DFT results

Compound, Space group, observed, Theory, Remark, Result
rock-salt EuTe, Fm-3m, volume = 35.68 Å³/atom (diffraction), r2SCAN meta-GGA, -, average volume per atom 35.3 Å³/atom
cubic diamond (C), -, "highest zone-centre phonon = 1332 cm⁻¹ (diamond, single crystal, Raman)", SCAN, without LO-TO splitting, ω_max(Γ) 1343 1/cm